DFT results

[DFT (PBE)] rhombohedral Sc3AlN4(11-20) surface (space group R-3m), 7.8 Å thin film: surface energy = 2.62 J/m²
[vdW-DF-C09] orthorhombic Ti4W2NbMoSi8 (space group Amm2): volume = 14.7 Å³ per atom
[DFT (PBEsol)] monoclinic In3AlO6 (space group Cm): electron effective mass = 0.23 electron masses
[HSE06+D3(BJ)-ATM] orthorhombic HfTi3O8 (space group Immm): calculated widest gap near the Fermi level = 3.522 eV, calculated gap between filled and empty levels = 3.522 eV
[DFT (PBE)] trigonal NaScAg2AsP (space group P321): volume = 19.2 Å³ per atom
[DFT (PBEsol)] monoclinic In3AlP4 (space group Cm): calculated band gap = 0.99 eV; vs expt.: In3AlP4 (alloy, P63mc): band gap 2.05 eV (nanostructure, 300 K, cathodoluminescence)
[r²SCAN+rVV10] orthorhombic IrPd2Ni3Si3 (space group Amm2): density of states within about 0.4 eV of the Fermi level = 0.371 states/eV per atom
[DFT (PBE)] FeS, Li_Fe in a sheet, 12.5% Li-doped: density of states within about 0.4 eV of the Fermi level = 0.578 states/eV per atom